Relaxed structures from a DFT study of Ce on C's site in Si2CN4 (Aea2)

They can include metastable forms and reference structures, such as a clean host or a free molecule. Learned potentials proposed many of the starting structures, and made any amorphous part.

A periodic cell (C11CeN48Si24, charge +2), relaxed in DD-RSH-CAM:
84
Lattice="10.9346 0 0 5.4673 -6.963 -7.2743 5.4673 6.963 -7.2743" pbc="T T T"
C 16.394 0.017 -14.323
N 13.892 -1.2 -11.869
C 19.115 0.03 -11.86
N 18.931 1.204 -11.901
N 19.29 -1.146 -11.772
C 13.687 -0.03 -11.837
N 13.489 1.144 -11.755
Si 7.664 -4.138 -9.677
Si 13.067 -4.051 -9.662
Si 8.766 4.059 -9.67
Si 14.235 4.211 -9.67
Si 15.877 -2.853 -9.64
Si 10.35 -2.754 -9.639
Si 11.518 2.834 -9.636
Si 16.937 2.805 -9.637
N 16.304 -1.212 -9.405
N 10.632 -1.11 -9.4
C 10.935 0.043 -9.4
C 16.391 -0.015 -9.418
N 16.474 1.186 -9.392
N 11.237 1.198 -9.35
N 17.035 -3.995 -8.924
N 11.589 -3.687 -8.889
N 8.844 -3.209 -8.884
N 14.354 -3.203 -8.901
N 7.524 3.154 -8.897
N 13.026 3.304 -8.882
N 10.267 3.778 -8.901
N 15.825 4.015 -8.92
N 16.37 -6.288 -7.458
Si 5.928 -4.48 -7.231
Si 11.431 -4.118 -7.235
Si 8.623 -2.876 -7.206
Si 14.211 -2.819 -7.225
Si 7.658 2.802 -7.21
Si 13.228 2.881 -7.219
Si 10.422 4.152 -7.228
Si 15.939 4.438 -7.177
N 5.544 6.168 -7.246
N 11.129 -5.771 -7.051
N 14.005 -1.134 -7.015
C 8.057 -0.055 -6.983
C 13.807 0.048 -7.035
N 7.878 1.129 -6.975
N 13.613 1.233 -7.011
N 10.719 5.803 -7.029
N 8.232 -1.241 -6.94
N 7.449 -3.966 -6.491
N 12.922 -3.689 -6.471
N 15.685 -3.41 -6.483
N 10.166 -3.216 -6.475
N 11.685 3.222 -6.485
N 6.177 3.361 -6.471
N 8.933 3.707 -6.472
N 14.415 3.932 -6.484
Si 7.664 -4.209 -4.787
Si 13.132 -4.126 -4.822
Si 4.966 -2.859 -4.847
Si 10.384 -2.866 -4.828
Si 5.959 2.851 -4.827
Si 11.481 2.861 -4.832
Si 8.732 4.125 -4.814
Si 14.2 4.211 -4.792
N 5.297 -1.189 -4.723
C 5.452 0 -4.733
C 10.944 -0.006 -4.741
N 5.6 1.189 -4.7
N 10.768 -1.186 -4.578
N 11.149 1.161 -4.602
N 3.451 -3.205 -4.065
N 7.476 3.206 -4.059
N 12.974 3.209 -4.06
N 6.183 -3.766 -4.032
N 11.631 -3.749 -4.032
N 8.889 -3.192 -4.049
N 10.234 3.73 -4.039
N 4.75 3.794 -4.028
C 2.849 -0.031 -2.256
N 2.555 1.125 -2.264
N 2.805 -1.231 -2.19
N 8.706 -1.019 -2.231
C 8.184 0.089 -2.218
N 7.841 1.208 -2.174
Ce 11.13 -0.335 -1.961

A periodic cell (C11CeN48Si24, charge +1, net moment 1 μB), relaxed in DD-RSH-CAM:
84
Lattice="10.9346 0 0 5.4673 -6.963 -7.2743 5.4673 6.963 -7.2743" pbc="T T T"
C 16.401 -0.003 -14.351
Ce 10.913 0.178 -12.682
N 19.466 -1.162 -12.001
N 13.272 1.141 -12.016
N 13.923 -1.151 -11.882
C 13.695 0.008 -11.949
C 19.113 -0.015 -11.945
N 18.977 1.167 -11.896
Si 13.156 -4.156 -9.691
Si 7.658 -4.139 -9.68
Si 10.413 -2.857 -9.709
Si 15.867 -2.817 -9.696
Si 11.435 2.848 -9.715
Si 16.928 2.811 -9.698
Si 14.19 4.136 -9.688
Si 8.702 4.163 -9.693
N 10.78 -1.19 -9.584
N 11.069 1.177 -9.606
N 16.181 -1.171 -9.514
C 10.926 -0.008 -9.541
C 16.396 -0.001 -9.515
N 16.609 1.17 -9.493
N 8.914 -3.199 -8.951
N 12.934 3.199 -8.958
N 11.645 -3.772 -8.94
N 17.104 -3.72 -8.928
N 14.369 -3.2 -8.937
N 7.487 3.206 -8.936
N 15.684 3.724 -8.937
N 10.209 3.761 -8.941
Si 11.472 -4.157 -7.272
Si 8.763 -2.797 -7.287
Si 14.17 -2.786 -7.281
Si 7.683 2.798 -7.278
Si 13.088 2.798 -7.291
Si 15.878 4.011 -7.258
Si 10.387 4.152 -7.273
Si 5.965 -4.02 -7.245
N 8.481 -1.155 -7.098
N 13.655 -1.199 -7.096
C 8.308 0.02 -7.109
C 13.534 -0.018 -7.119
N 8.159 1.199 -7.088
N 13.385 1.161 -7.11
N 10.757 5.782 -7.053
N 11.112 -5.789 -7.041
N 5.486 -5.565 -6.789
N 5.501 5.546 -6.804
N 12.985 -3.795 -6.519
N 7.503 -3.67 -6.518
N 10.249 -3.209 -6.514
N 15.699 -2.986 -6.527
N 6.156 3.022 -6.513
N 11.605 3.199 -6.514
N 14.345 3.674 -6.522
N 8.875 3.794 -6.516
Si 7.649 -4.09 -4.877
Si 13.122 -4.122 -4.851
Si 14.204 4.082 -4.873
Si 4.901 -2.754 -4.842
Si 10.399 -2.82 -4.848
Si 6.021 2.769 -4.831
Si 11.462 2.802 -4.847
Si 8.752 4.12 -4.847
N 10.71 -1.182 -4.61
C 10.931 -0.01 -4.635
N 11.15 1.161 -4.621
N 5.257 -1.167 -4.451
C 5.475 0.002 -4.49
N 5.695 1.169 -4.462
N 6.121 -3.778 -4.128
N 11.625 -3.774 -4.094
N 3.417 -3.209 -4.086
N 8.899 -3.239 -4.08
N 7.505 3.231 -4.081
N 12.958 3.222 -4.08
N 10.238 3.749 -4.088
N 4.786 3.76 -4.116
N 2.898 -1.166 -2.212
N 8.399 -1.188 -2.195
C 2.704 0.01 -2.217
C 8.221 -0.008 -2.229
N 2.522 1.187 -2.188
N 8.036 1.169 -2.225

A periodic cell (C11CeN48Si24), relaxed in DD-RSH-CAM with forces of up to 0.27 eV/Å left:
84
Lattice="10.9346 0 0 5.4673 -6.963 -7.2743 5.4673 6.963 -7.2743" pbc="T T T"
C 16.405 -0.005 -14.353
Ce 10.903 0.031 -12.818
N 19.421 -1.188 -11.996
N 13.319 1.168 -12.031
N 13.915 -1.138 -11.864
C 13.691 0.027 -11.949
C 19.097 -0.035 -11.931
N 18.931 1.144 -11.868
Si 13.161 -4.163 -9.697
Si 7.659 -4.122 -9.672
Si 10.425 -2.855 -9.715
Si 15.866 -2.807 -9.694
Si 16.927 2.816 -9.687
Si 11.436 2.85 -9.717
Si 14.198 4.122 -9.676
Si 8.702 4.167 -9.695
N 10.788 -1.187 -9.594
C 10.934 -0.003 -9.556
N 11.078 1.182 -9.585
N 16.131 -1.153 -9.517
C 16.393 0.006 -9.513
N 16.653 1.166 -9.485
N 12.932 3.193 -8.951
N 11.655 -3.771 -8.939
N 17.12 -3.669 -8.927
N 8.929 -3.196 -8.95
N 14.374 -3.214 -8.937
N 7.487 3.221 -8.936
N 15.678 3.696 -8.925
N 10.206 3.764 -8.939
Si 11.478 -4.156 -7.271
Si 8.778 -2.782 -7.288
Si 14.169 -2.797 -7.279
Si 7.685 2.804 -7.279
Si 13.088 2.782 -7.289
Si 10.387 4.147 -7.272
Si 5.967 -4.004 -7.237
Si 15.888 4.031 -7.231
N 13.573 -1.231 -7.121
N 8.533 -1.131 -7.12
C 8.375 0.046 -7.133
C 13.484 -0.045 -7.136
N 13.36 1.136 -7.119
N 8.253 1.228 -7.116
N 10.775 5.778 -7.057
N 11.1 -5.788 -7.045
N 5.511 -5.509 -6.805
N 5.388 5.536 -6.775
N 12.995 -3.822 -6.512
N 7.51 -3.615 -6.513
N 10.26 -3.204 -6.51
N 15.702 -2.928 -6.532
N 6.156 2.956 -6.533
N 11.601 3.189 -6.511
N 14.346 3.627 -6.513
N 8.869 3.819 -6.514
Si 7.64 -4.077 -4.885
Si 14.213 4.068 -4.88
Si 13.123 -4.148 -4.84
Si 10.401 -2.825 -4.839
Si 4.899 -2.748 -4.841
Si 6.027 2.762 -4.845
Si 11.458 2.807 -4.84
Si 8.745 4.147 -4.843
N 10.722 -1.183 -4.604
C 10.927 -0.009 -4.625
N 11.131 1.166 -4.611
C 5.469 0.004 -4.462
N 5.206 -1.154 -4.418
N 5.732 1.162 -4.433
N 11.625 -3.777 -4.087
N 6.132 -3.738 -4.113
N 3.417 -3.22 -4.085
N 8.902 -3.237 -4.076
N 7.508 3.235 -4.085
N 12.959 3.212 -4.077
N 4.787 3.734 -4.11
N 10.237 3.763 -4.088
N 2.897 -1.157 -2.222
N 8.386 -1.198 -2.205
C 2.698 0.019 -2.216
C 8.225 -0.017 -2.234
N 2.515 1.196 -2.181
N 8.044 1.162 -2.238

A periodic cell (C11CeN48Si24, charge -1, net moment 1 μB), relaxed in DD-RSH-CAM with forces of up to 0.19 eV/Å left:
84
Lattice="10.9346 0 0 5.4673 -6.963 -7.2743 5.4673 6.963 -7.2743" pbc="T T T"
C 16.448 0.016 -14.344
Ce 20.25 0.373 -14.152
N 13.867 -1.121 -11.92
C 13.697 0.06 -11.934
N 13.546 1.241 -11.888
N 19.018 1.227 -11.869
C 19.118 0.031 -11.605
N 19.31 -1.123 -11.503
Si 7.751 -4.013 -9.758
Si 13.21 -4.114 -9.695
Si 10.48 -2.805 -9.719
Si 15.943 -2.757 -9.691
N 10.971 1.213 -9.667
Si 11.453 2.831 -9.744
Si 16.972 2.884 -9.668
Si 14.203 4.084 -9.657
Si 8.763 4.247 -9.698
C 10.936 0.021 -9.6
N 10.892 -1.167 -9.511
N 16.122 -1.085 -9.461
C 16.416 0.068 -9.483
N 16.704 1.226 -9.472
N 17.217 -3.612 -8.958
N 11.718 -3.742 -8.92
N 14.452 -3.224 -8.924
N 8.998 -3.147 -8.929
N 12.964 3.119 -8.945
N 7.537 3.295 -8.937
N 15.697 3.742 -8.883
N 10.266 3.812 -8.949
N 12.76 0.845 -7.386
Si 6.076 -4.157 -7.295
Si 11.532 -4.12 -7.255
Si 8.816 -2.763 -7.273
Si 14.278 -2.835 -7.257
Si 13.027 2.524 -7.299
Si 7.717 2.867 -7.282
Si 10.432 4.158 -7.276
C 13.307 -0.196 -7.204
N 11.234 -5.779 -7.051
N 5.673 -5.718 -7.13
C 8.343 0.064 -7.115
N 8.165 1.241 -7.145
Si 15.661 3.769 -7.14
N 13.818 -1.25 -6.993
N 8.535 -1.11 -7.048
N 10.777 5.809 -7.047
N 13.071 -3.845 -6.504
N 7.583 -3.662 -6.513
N 10.324 -3.162 -6.491
N 15.783 -3.107 -6.524
N 6.226 3.14 -6.503
N 11.638 3.215 -6.522
N 8.928 3.82 -6.512
N 14.403 2.842 -6.422
N 15.128 5.138 -6.334
Si 14.38 4.162 -5.061
Si 7.709 -4.088 -4.87
Si 4.98 -2.765 -4.865
Si 13.178 -4.106 -4.791
Si 10.442 -2.744 -4.823
Si 6.087 2.813 -4.823
Si 11.545 2.912 -4.831
Si 8.786 4.211 -4.846
N 5.302 -1.14 -4.57
N 10.766 -1.096 -4.611
C 5.581 0.015 -4.586
C 10.975 0.084 -4.618
N 11.173 1.257 -4.579
N 5.89 1.161 -4.534
N 6.212 -3.694 -4.106
N 11.672 -3.683 -4.062
N 8.939 -3.154 -4.066
N 3.474 -3.139 -4.086
N 7.593 3.233 -4.075
N 13.038 3.342 -4.136
N 4.839 3.693 -4.064
N 10.294 3.856 -4.093
C 8.201 -0.02 -2.257
C 2.793 0.107 -2.269
N 2.634 1.283 -2.303
N 2.97 -1.079 -2.211
N 8.087 1.17 -2.169
N 8.378 -1.195 -2.147

A periodic cell (C11CeN48Si24, charge -2, net moment 2 μB), relaxed in DD-RSH-CAM with forces of up to 0.12 eV/Å left:
84
Lattice="10.9346 0 0 5.4673 -6.963 -7.2743 5.4673 6.963 -7.2743" pbc="T T T"
C 16.435 0.024 -14.333
N 13.866 -1.119 -11.919
C 13.703 0.064 -11.924
N 13.562 1.247 -11.871
N 19.005 1.196 -11.937
C 19.132 0.013 -11.64
N 19.309 -1.137 -11.474
Si 7.749 -4.013 -9.752
Si 13.225 -4.193 -9.683
Si 10.49 -2.807 -9.71
Si 15.934 -2.764 -9.686
N 10.977 1.222 -9.662
Si 11.468 2.844 -9.738
Si 16.966 2.883 -9.661
Si 8.764 4.236 -9.697
C 10.938 0.029 -9.595
Si 14.203 4.191 -9.633
N 10.889 -1.159 -9.501
N 16.129 -1.088 -9.468
C 16.428 0.063 -9.484
N 16.723 1.219 -9.467
N 17.218 -3.607 -8.954
N 11.72 -3.739 -8.917
N 9.001 -3.152 -8.923
N 14.445 -3.212 -8.929
N 12.972 3.141 -8.946
N 7.54 3.289 -8.932
N 15.702 3.733 -8.876
N 10.266 3.814 -8.943
N 12.761 0.858 -7.394
Si 6.056 -4.167 -7.289
Si 11.537 -4.118 -7.26
Si 8.812 -2.774 -7.265
Si 14.277 -2.829 -7.266
Si 13.036 2.543 -7.307
Si 7.715 2.865 -7.273
Si 10.433 4.164 -7.271
C 13.309 -0.183 -7.21
Ce 14.688 -6.657 -7.115
N 5.615 -5.71 -7.14
C 8.34 0.058 -7.11
N 8.165 1.235 -7.145
Si 15.659 3.772 -7.137
N 11.205 -5.769 -7.026
N 13.823 -1.235 -6.997
N 8.529 -1.117 -7.045
N 10.762 5.816 -7.04
N 13.068 -3.829 -6.503
N 7.581 -3.677 -6.506
N 10.323 -3.162 -6.488
N 15.785 -3.079 -6.523
N 6.227 3.138 -6.495
N 11.641 3.223 -6.518
N 8.928 3.819 -6.506
N 14.406 2.837 -6.416
N 15.144 5.137 -6.314
Si 14.389 4.178 -5.051
Si 7.722 -4.074 -4.853
Si 4.978 -2.767 -4.861
Si 13.181 -4.129 -4.802
Si 10.446 -2.746 -4.817
Si 6.09 2.811 -4.814
Si 11.548 2.912 -4.828
Si 8.777 4.203 -4.834
N 10.82 -1.105 -4.627
C 5.562 0.012 -4.571
C 10.995 0.08 -4.623
N 11.178 1.256 -4.584
N 5.276 -1.143 -4.538
N 5.854 1.161 -4.549
N 6.216 -3.689 -4.103
N 11.676 -3.698 -4.059
N 3.474 -3.163 -4.081
N 8.941 -3.123 -4.057
N 7.595 3.217 -4.071
N 13.042 3.336 -4.132
N 4.842 3.692 -4.053
N 10.294 3.852 -4.092
C 8.172 -0.026 -2.554
C 2.789 0.101 -2.271
N 2.634 1.278 -2.298
N 2.96 -1.087 -2.221
N 8.106 1.157 -2.05
N 8.469 -1.136 -1.98

A periodic cell (C11CeN48Si24, charge -3, net moment 1 μB), relaxed in DD-RSH-CAM with forces of up to 0.15 eV/Å left:
84
Lattice="10.9346 0 0 5.4673 -6.963 -7.2743 5.4673 6.963 -7.2743" pbc="T T T"
C 16.356 0.058 -14.325
N 19.43 -1.185 -12.074
C 19.198 -0.025 -12.002
C 13.707 0.062 -11.87
N 18.944 1.134 -11.884
N 13.883 -1.122 -11.848
N 13.56 1.249 -11.835
Si 7.636 -4.193 -9.725
Si 13.131 -4.206 -9.659
Si 10.398 -2.814 -9.69
Si 15.861 -2.843 -9.683
Si 16.953 2.752 -9.685
Si 11.397 2.913 -9.687
Si 8.575 4.275 -9.742
Si 14.23 4.21 -9.631
N 16.026 -1.168 -9.495
N 10.665 -1.122 -9.523
C 16.406 -0.042 -9.485
C 10.856 0.06 -9.528
N 11.042 1.243 -9.498
N 16.782 1.085 -9.433
N 11.653 -3.689 -8.897
N 17.151 -3.625 -8.907
N 8.933 -3.288 -8.909
N 14.384 -3.277 -8.906
N 7.491 3.201 -8.906
N 12.906 3.289 -8.925
N 15.669 3.567 -8.911
N 10.152 3.887 -8.948
Si 8.784 -2.805 -7.252
Si 14.206 -2.838 -7.256
Si 7.709 2.79 -7.257
Si 13.06 2.794 -7.283
Si 10.364 4.192 -7.257
Si 6.019 -4.075 -7.226
Si 11.461 -4.083 -7.23
N 8.416 -1.156 -7.156
C 13.524 -0.048 -7.17
N 13.302 1.118 -7.224
Si 15.906 3.922 -7.215
N 13.735 -1.218 -7.101
C 8.366 0.032 -7.138
N 8.324 1.222 -7.104
N 11.035 -5.721 -7.031
N 5.638 -5.634 -7.014
N 10.738 5.836 -7.011
N 5.439 5.439 -6.884
N 12.993 -3.8 -6.492
N 7.544 -3.652 -6.452
N 15.726 -3.037 -6.499
N 6.177 2.873 -6.492
N 11.576 3.198 -6.499
N 14.365 3.548 -6.486
N 8.856 3.836 -6.488
N 10.296 -3.08 -6.448
Si 14.238 4.113 -4.88
Si 13.138 -4.194 -4.826
Si 7.719 -4.056 -4.803
Si 4.912 -2.802 -4.819
Si 11.488 2.745 -4.798
Si 6.026 2.757 -4.797
Si 8.727 4.178 -4.809
Si 10.516 -2.655 -4.735
N 5.177 -1.17 -4.469
C 5.424 -0.007 -4.465
N 11.292 1.132 -4.513
N 5.655 1.157 -4.416
N 11.079 -1.169 -4.324
N 11.624 -3.867 -4.083
N 6.183 -3.7 -4.072
N 3.434 -3.261 -4.081
C 11.653 -0.028 -4.068
N 7.509 3.217 -4.052
N 12.969 3.322 -4.079
N 4.791 3.735 -4.078
N 10.227 3.734 -4.075
N 8.934 -3.072 -4.046
C 12.9 -0.034 -2.952
N 2.398 -1.196 -2.536
N 2.277 1.1 -2.384
N 7.768 1.087 -2.246
N 8.706 -1.109 -1.986
C 8.57 0.152 -2.016
Ce 10.989 -0.171 -1.018

A periodic cell (C11CeN48Si24, charge -4), relaxed in DD-RSH-CAM with forces of up to 0.15 eV/Å left:
84
Lattice="10.9346 0 0 5.4673 -6.963 -7.2743 5.4673 6.963 -7.2743" pbc="T T T"
C 16.356 0.059 -14.326
N 19.416 -1.195 -12.07
C 19.189 -0.034 -12.006
C 13.712 0.068 -11.871
N 18.935 1.126 -11.889
N 13.887 -1.118 -11.842
N 13.572 1.255 -11.835
Si 13.13 -4.269 -9.655
Si 7.633 -4.2 -9.722
Si 15.856 -2.861 -9.677
Si 10.4 -2.818 -9.69
Si 16.942 2.754 -9.682
Si 11.408 2.921 -9.685
Si 8.577 4.272 -9.747
Si 14.227 4.285 -9.621
N 16.044 -1.18 -9.495
N 10.664 -1.12 -9.531
C 16.416 -0.052 -9.488
C 10.856 0.063 -9.537
N 11.039 1.245 -9.506
N 16.789 1.077 -9.441
N 11.65 -3.687 -8.899
N 17.147 -3.641 -8.9
N 8.93 -3.284 -8.909
N 14.376 -3.278 -8.913
N 7.49 3.201 -8.91
N 12.909 3.29 -8.925
N 15.662 3.558 -8.91
N 10.15 3.882 -8.945
Si 8.792 -2.798 -7.251
Si 14.209 -2.849 -7.265
Si 7.704 2.803 -7.258
Si 13.056 2.791 -7.291
Si 10.364 4.193 -7.256
Si 6.025 -4.096 -7.209
Si 11.464 -4.086 -7.238
N 8.439 -1.142 -7.172
C 13.515 -0.057 -7.176
N 13.28 1.107 -7.236
Si 15.894 3.939 -7.219
N 13.738 -1.224 -7.103
C 8.378 0.044 -7.144
N 8.325 1.233 -7.106
N 11.025 -5.719 -7.018
N 10.738 5.837 -7.012
N 5.693 -5.645 -6.94
N 5.404 5.443 -6.855
N 12.992 -3.801 -6.492
N 10.303 -3.08 -6.452
N 15.728 -3.036 -6.503
N 6.175 2.88 -6.5
N 11.572 3.196 -6.497
N 14.359 3.521 -6.48
N 8.855 3.843 -6.486
N 7.549 -3.626 -6.446
Si 14.238 4.104 -4.884
Si 13.137 -4.199 -4.828
Si 7.729 -4.042 -4.8
Si 4.914 -2.806 -4.822
Si 11.488 2.742 -4.795
Si 6.024 2.758 -4.805
Si 8.717 4.174 -4.801
Si 10.514 -2.658 -4.734
N 5.168 -1.175 -4.466
C 5.405 -0.009 -4.482
N 11.305 1.127 -4.521
N 5.611 1.158 -4.468
N 11.1 -1.174 -4.349
N 11.625 -3.871 -4.083
N 6.188 -3.695 -4.07
N 3.439 -3.276 -4.082
C 11.661 -0.034 -4.071
N 7.501 3.213 -4.053
N 12.965 3.324 -4.074
N 4.788 3.731 -4.076
N 10.223 3.729 -4.075
N 8.942 -3.067 -4.043
C 12.9 -0.038 -2.949
N 2.415 -1.199 -2.558
N 2.288 1.098 -2.392
N 7.726 1.042 -2.26
N 8.706 -1.078 -1.986
C 8.706 0.258 -1.917
Ce 10.9 -0.145 -1.027

A periodic cell (C11CeN48Si24, charge +4), relaxed in DD-RSH-CAM:
84
Lattice="10.9346 0 0 5.4673 -6.963 -7.2743 5.4673 6.963 -7.2743" pbc="T T T"
C 16.411 -0.007 -14.322
N 10.815 0.206 -14.202
N 19.416 -1.165 -12.021
C 19.1 -0.016 -12.027
N 19.185 1.195 -11.979
N 13.919 -1.194 -11.917
C 13.637 -0.06 -11.947
Ce 10.749 0.559 -11.933
N 13.126 1.065 -11.932
Si 16.974 2.732 -9.755
Si 7.677 -4.161 -9.702
Si 13.158 -4.182 -9.694
Si 10.407 -2.882 -9.698
Si 15.864 -2.849 -9.733
Si 11.424 2.903 -9.669
Si 14.189 4.137 -9.718
Si 8.684 4.179 -9.703
N 10.776 -1.154 -9.593
N 16.243 -1.224 -9.555
C 16.431 -0.053 -9.534
N 16.624 1.124 -9.482
N 11.028 1.201 -9.521
C 10.922 0.004 -9.368
N 11.643 -3.775 -8.952
N 17.103 -3.766 -8.957
N 8.902 -3.184 -8.961
N 14.371 -3.208 -8.961
N 7.504 3.159 -8.967
N 12.929 3.225 -8.962
N 15.69 3.633 -8.969
N 10.2 3.813 -8.947
Si 11.474 -4.17 -7.283
Si 6.022 -3.958 -7.299
Si 8.768 -2.814 -7.284
Si 14.178 -2.792 -7.314
Si 7.709 2.767 -7.311
Si 13.033 2.78 -7.307
Si 15.763 3.548 -7.332
Si 10.374 4.173 -7.266
N 13.454 1.177 -7.158
N 8.418 -1.194 -7.058
N 13.827 -1.171 -7.072
C 8.221 -0.022 -7.07
C 13.64 -0.001 -7.125
N 8.035 1.154 -7.052
N 11.175 -5.802 -7.024
N 10.724 5.786 -6.997
N 5.619 -5.629 -6.71
N 12.984 -3.764 -6.546
N 7.515 -3.749 -6.518
N 10.247 -3.228 -6.53
N 15.689 -3.135 -6.525
N 6.178 3.121 -6.506
N 11.583 3.18 -6.528
N 14.328 3.677 -6.526
N 8.866 3.763 -6.533
Si 7.661 -4.158 -4.866
Si 13.138 -4.091 -4.892
Si 4.906 -2.767 -4.854
Si 10.4 -2.847 -4.868
Si 11.457 2.747 -4.864
Si 8.756 4.054 -4.864
Si 14.193 4.062 -4.856
Si 6.015 2.77 -4.808
N 11.198 1.106 -4.651
N 10.706 -1.227 -4.58
C 10.95 -0.06 -4.634
C 5.499 -0.019 -4.574
N 5.602 1.167 -4.573
N 5.4 -1.209 -4.53
N 6.066 -3.914 -4.138
N 11.632 -3.83 -4.133
N 8.891 -3.287 -4.093
N 3.423 -3.188 -4.099
N 7.5 3.197 -4.087
N 12.958 3.199 -4.098
N 10.233 3.691 -4.108
N 4.791 3.802 -4.121
N 2.818 -1.178 -2.2
N 8.471 -1.196 -2.217
C 2.695 0.007 -2.213
C 8.25 -0.022 -2.235
N 8.031 1.148 -2.206
N 2.571 1.191 -2.171

A periodic cell (C11CeN48Si24, charge +4), relaxed in DD-RSH-CAM with forces of up to 0.13 eV/Å left:
84
Lattice="10.9346 0 0 5.4673 -6.963 -7.2743 5.4673 6.963 -7.2743" pbc="T T T"
C 16.409 -0.007 -14.32
N 19.418 -1.168 -12.03
C 13.654 -0.051 -11.964
C 19.065 -0.023 -12.025
N 13.171 1.078 -11.965
N 19.106 1.18 -11.964
N 13.904 -1.195 -11.919
Ce 10.748 0.436 -11.871
Si 16.976 2.747 -9.751
Si 7.677 -4.153 -9.699
Si 13.156 -4.184 -9.692
Si 10.412 -2.879 -9.688
Si 15.852 -2.825 -9.736
Si 11.429 2.889 -9.661
Si 14.184 4.137 -9.71
Si 8.694 4.18 -9.7
N 10.774 -1.16 -9.551
N 16.186 -1.195 -9.545
C 16.415 -0.032 -9.525
N 16.645 1.137 -9.471
N 11.054 1.189 -9.454
C 10.935 -0.003 -9.313
N 17.11 -3.716 -8.961
N 8.908 -3.19 -8.955
N 14.371 -3.216 -8.954
N 7.502 3.177 -8.96
N 12.935 3.216 -8.953
N 15.687 3.636 -8.963
N 11.645 -3.781 -8.946
N 10.206 3.807 -8.942
N 16.359 -6.747 -7.266
Si 11.473 -4.172 -7.276
Si 6.037 -3.913 -7.31
Si 8.773 -2.808 -7.281
Si 14.18 -2.804 -7.305
Si 7.707 2.772 -7.308
Si 13.033 2.77 -7.299
Si 15.758 3.531 -7.329
Si 10.375 4.171 -7.263
N 8.423 -1.188 -7.065
N 13.842 -1.18 -7.06
C 8.222 -0.017 -7.075
C 13.65 -0.011 -7.113
N 8.031 1.158 -7.055
N 13.461 1.167 -7.144
N 11.167 -5.802 -7.017
N 10.726 5.785 -7.001
N 5.665 -5.68 -6.915
N 12.983 -3.769 -6.539
N 7.515 -3.736 -6.514
N 10.248 -3.223 -6.525
N 15.688 -3.164 -6.511
N 6.177 3.126 -6.497
N 11.583 3.178 -6.523
N 14.328 3.667 -6.518
N 8.866 3.761 -6.531
Si 7.663 -4.152 -4.86
Si 13.129 -4.095 -4.883
Si 10.397 -2.838 -4.862
Si 11.453 2.756 -4.858
Si 8.752 4.064 -4.863
Si 4.91 -2.783 -4.84
Si 6.012 2.768 -4.8
Si 14.189 4.066 -4.85
N 10.71 -1.218 -4.585
C 5.489 -0.023 -4.58
C 10.941 -0.049 -4.63
N 11.175 1.12 -4.636
N 5.596 1.165 -4.573
N 5.384 -1.212 -4.544
N 6.072 -3.92 -4.126
N 11.629 -3.814 -4.126
N 8.889 -3.274 -4.088
N 3.423 -3.201 -4.093
N 7.5 3.196 -4.085
N 12.959 3.194 -4.094
N 10.232 3.709 -4.107
N 4.795 3.817 -4.117
N 2.844 -1.17 -2.21
N 8.475 -1.196 -2.188
C 2.688 0.01 -2.209
C 8.247 -0.024 -2.226
N 8.029 1.146 -2.21
N 2.522 1.19 -2.15

A periodic cell (C11CeN48Si24, charge -2), relaxed in DD-RSH-CAM:
84
Lattice="10.9346 0 0 5.4673 -6.963 -7.2743 5.4673 6.963 -7.2743" pbc="T T T"
C 16.425 0.03 -14.32
N 19.037 1.186 -12.061
N 13.855 -1.146 -11.898
C 13.697 0.038 -11.901
N 13.553 1.224 -11.854
C 19.124 0.011 -11.74
N 19.258 -1.144 -11.548
Si 7.747 -4.026 -9.754
Si 13.238 -4.237 -9.654
Si 10.488 -2.801 -9.7
Si 15.928 -2.772 -9.687
Si 11.48 2.859 -9.719
Si 16.972 2.873 -9.659
Si 8.76 4.218 -9.691
C 10.937 0.041 -9.555
N 11.005 1.232 -9.613
Si 14.226 4.25 -9.618
N 10.857 -1.147 -9.466
N 16.162 -1.103 -9.471
C 16.447 0.049 -9.492
N 16.734 1.207 -9.481
N 11.712 -3.743 -8.917
N 17.207 -3.631 -8.949
N 8.991 -3.162 -8.92
N 14.437 -3.187 -8.926
N 12.981 3.186 -8.938
N 7.546 3.265 -8.922
N 15.722 3.732 -8.87
N 10.264 3.821 -8.935
N 12.862 0.907 -7.369
Ce 14.73 -6.723 -7.307
Si 6.027 -4.171 -7.302
Si 11.524 -4.114 -7.263
Si 8.783 -2.807 -7.259
Si 14.277 -2.814 -7.265
Si 13.044 2.601 -7.304
Si 7.713 2.839 -7.26
Si 10.421 4.169 -7.26
N 5.477 -5.725 -7.235
C 13.39 -0.143 -7.191
C 8.293 0.021 -7.087
N 8.137 1.201 -7.125
Si 15.703 3.839 -7.14
N 11.211 -5.768 -7.006
N 8.456 -1.159 -7.03
N 13.891 -1.205 -6.986
N 10.733 5.824 -7.028
N 7.556 -3.753 -6.508
N 13.044 -3.777 -6.507
N 10.294 -3.181 -6.484
N 15.781 -3.119 -6.512
N 6.228 3.143 -6.482
N 11.636 3.232 -6.514
N 8.922 3.8 -6.496
N 14.391 2.99 -6.413
N 15.226 5.244 -6.336
Si 14.396 4.239 -5.053
Si 4.98 -2.771 -4.851
Si 7.725 -4.089 -4.83
Si 13.181 -4.121 -4.824
Si 10.443 -2.75 -4.818
Si 6.079 2.811 -4.797
Si 11.555 2.902 -4.826
Si 8.769 4.167 -4.818
N 10.858 -1.12 -4.654
N 5.268 -1.149 -4.55
C 5.528 0.015 -4.566
C 11.01 0.068 -4.634
N 5.74 1.18 -4.552
N 11.199 1.243 -4.592
N 6.21 -3.709 -4.097
N 11.676 -3.718 -4.062
N 3.477 -3.183 -4.074
N 7.592 3.178 -4.053
N 13.048 3.329 -4.126
N 4.848 3.747 -4.059
N 10.294 3.832 -4.085
N 8.939 -3.116 -4.05
C 8.179 -0.023 -2.666
C 2.772 0.084 -2.267
N 2.612 1.261 -2.278
N 2.937 -1.105 -2.222
N 8.596 -1.079 -1.904
N 8.158 1.145 -1.942
